Calculated properties

Q: What does GGA-PBEsol give for the (101) surface of Zr2Si (space group I4/mcm)?
A: The work function is 3.39 eV.

Q: What does r²SCAN+rVV10 give for BiGa2Te3 (space group Immm)?
A: The net magnetic moment is 0.00 μB per atom.

Task: estimate the r²SCAN+rVV10 result for La5RuPb2 (space group Pbam).
Answer: net magnetic moment 0.00 μB per atom

Task: estimate the DD-r²SCANH with spin-orbit coupling result for CuGaTeSe (space group I212121).
Answer: computed band gap 0.99 eV
Measurements on CuGaTeSe (I-42d) find a band gap of 1.5 eV (film, optical transmittance and reflectance).

Task: estimate the r²SCAN+rVV10 result for a (20$\bar{2}$1)-oriented surface of β1-potassium hexafluorouranate(IV) (remark: may be polar).
Answer: surface energy 0.55 J/m²

Q: What does r²SCAN give for monoclinic ZrO2 (space group P21/c)?
A: The computed least direct gap is 4.20 eV.
Experiment gives ZrO2 (P21/c) a smallest direct gap of 5.3 eV (monoclinic, electron energy loss spectroscopy).

Q: What does r²SCAN give for ScZr$_4$Se$_8$ (space group R$\bar{3}$m)?
A: The volume is 24.2 Å³ per atom.

Q: What does RPBE give for the (0001) surface of MnPtAl (space group P63/mmc)?
A: The adsorption energy of H by RPBE is -0.03 eV.